Compound & Space group & measured & Method & Result \\
\hline
BaPbTiSnO₆ & Ama2, #40 & - & DFT (PBE) & density 6.603 g/cm³; mean distance to the nearest neighbour 2.062 Å; lattice constant a 7.862 Å; lattice constant b 7.822 Å; lattice constant c 9.930 Å \\
half-Heusler LuPtBi & - & a = 6.58 Å (half-Heusler (MgAgAs type), single crystal, X-ray diffraction) & DFT (PBEsol) & density 13.50 g/cm³; mean distance to the nearest neighbour 2.849 Å; lattice constant a 6.579 Å; mean distance from the Lu site to its 4 nearest neighbours 2.849 Å \\